DFT results

HSE06@PBE predicts that an isolated sheet of In2GaTe3 has a calculated band-gap energy of 2.25 eV.
DFT (LDA) predicts that LaYAl2O6 (space group R32) (ε_biax = -1% in the (0001) plane) has a calculated band-gap energy of 4.46 eV.
DFT-PBE gives ScRu (space group Pm-3m) (constrained to the TiRu lattice) a calculated band-gap energy of 0.00 eV.
DFT-r2SCAN predicts that Hf3SnO8 (space group P-4m2) has a calculated band-gap energy of 3.30 eV.
As measured, CdHg4Te5 (alloy, F-43m) has a band gap of 0.15 eV (295 K, standard empirical value). DFT-PBEsol gives CdHg4Te5 (space group I-4m2) a calculated band-gap energy of 0.00 eV.
In experiments on Pb0.5Sr0.5TiO3 (alloy), the optical gap is 3.55 eV (film). DFT-PBEsol gives SrPbTi2O6 (space group P4/mmm) (+2.25% (001) biaxial strain, out-of-plane dimension fixed) a calculated band-gap energy of 1.82 eV.
HSE06@PBE predicts that hexagonal lanthanum oxysulphide (space group P-3m1) ([11-20], [1-100] shear strain component = +4.5%) has a calculated band-gap energy of 4.34 eV.
DFT-r2SCAN predicts that AuMn2TiO4 (space group Pmmm) has a calculated band-gap energy of 0.00 eV.
DFT-PBEsol gives HfTiVN3 (space group I4mm) (ε_biax = -1.2% in the (001) plane) a calculated band-gap energy of 0.00 eV.
DFT-r2SCAN predicts that MoCoNiSi3 (space group R3m) has a calculated band-gap energy of 0.00 eV.
As measured, unstrained CdF2 (Fm-3m) has a band gap of 8.0 eV (approximate). GW (G0W0@PBE) predicts that fluorite CdF2 (space group Fm-3m) (+2% biaxial strain in the (111) plane) has a calculated band-gap energy of 5.25 eV.
non-SCC DFTB+LJ (tight binding) predicts that SiC7 (space group P-43m) has a calculated band-gap energy of 6.06 eV.
Experimentally, SiSe2 (phase not stated) has a band gap of 2.4 eV. HSE06@PBE gives orthorhombic SiSe2 (space group Ibam) a calculated band-gap energy of 2.60 eV.
HSE06@PBE predicts that WMoSe2Te2 (space group P-6m2) has a calculated band-gap energy of 1.05 eV.
In experiments on Ba0.5Sr0.5TiO3 (alloy, Pm-3m), the optical gap is 3.2 eV (film, spin-coated at 8000 rpm on Si, annealed at 850 C, Tauc plot from reflectance). DFT-PBE gives BST 50/50 (space group Cmmm) (constrained to the BaSrHf2O6 lattice) a calculated band-gap energy of 1.50 eV.
DFT-PBEsol gives Ru2Co2NiSi10 (space group Cm) (ε_biax = +3% in the (001) plane) a calculated band-gap energy of 0.00 eV.